{"compound": "CaPd₃Ge", "space_group": "Imma", "method": "HSE", "remark": "doubtful: it relaxed to a cell whose proportions differ from the given one's by over 8%", "mean atomic volume [Å3/atom]": 19.4}
{"compound": "CdHf2Mo", "space_group": "P4/mmm", "method": "GGA-PBEsol", "mean atomic volume [Å3/atom]": 19.2}
{"compound": "FeMnNi₃", "space_group": "Cmcm", "system": "under an applied pressure of 10 GPa", "method": "GGA-PBEsol", "remark": "doubtful: it relaxed to a cell whose proportions differ from the given one's by over 8%", "mean atomic volume [Å3/atom]": 10.1}
{"compound": "IrSbP", "space_group": "P2₁/c", "system": "(001) in-plane biaxial strain of +0.8%", "method": "HSE", "mean atomic volume [Å3/atom]": 18.5}
{"compound": "CoFeAl", "space_group": "I4mm", "method": "EAM (force field)", "mean atomic volume [Å3/atom]": 12.6}
{"compound": "HfTa", "space_group": "Pm-3m", "system": "-1.5% biaxial strain in the (001) plane", "method": "PET-OMAD-S (machine-learned potential)", "mean atomic volume [Å3/atom]": 19.3}
{"compound": "Cd₅S₄Te", "space_group": "I-4", "method": "SevenNet-0 (machine-learned potential)", "mean atomic volume [Å3/atom]": 28.0}
{"compound": "In3BP4", "space_group": "Imm2", "system": "-2.4% biaxial strain in the (001) plane", "method": "PET-MAD-S 1.6 (machine-learned potential)", "mean atomic volume [Å3/atom]": 22.3}
{"compound": "Ga₂SeTe₂", "space_group": "Imm2", "system": "+1.5% [100] uniaxial strain", "method": "PET-OMAD-S+D3(BJ) (machine-learned potential)", "mean atomic volume [Å3/atom]": 27.1}
{"compound": "ramsdellite titanium dioxide", "system": "+1.2% [001] uniaxial strain", "method": "PET-OMat-S (machine-learned potential)", "mean atomic volume [Å3/atom]": 11.8, "measured": "unstrained TiO2 (Pnma): volume 11.43 Å³/atom (diffraction)"}
{"compound": "InB₂P₃", "space_group": "P6₃/m", "method": "r2SCAN+rVV10", "mean atomic volume [Å3/atom]": 19.0}
{"compound": "antiperovskite Li₃SeH", "method": "r²SCAN", "mean atomic volume [Å3/atom]": 12.0}
{"compound": "CeRuSbO", "space_group": "P4/nmm", "method": "HSE", "mean atomic volume [Å3/atom]": 19.5}
{"compound": "MnIr₂Ge", "space_group": "Fm-3m", "method": "r²SCAN", "mean atomic volume [Å3/atom]": 14.1}
{"compound": "TiFe₃Al₂", "space_group": "P4/mmm", "method": "r²SCAN", "remark": "doubtful", "mean atomic volume [Å3/atom]": 12.2}
{"compound": "Ba5Al6", "space_group": "P-6m2", "method": "GGA-PBEsol", "mean atomic volume [Å3/atom]": 30.9}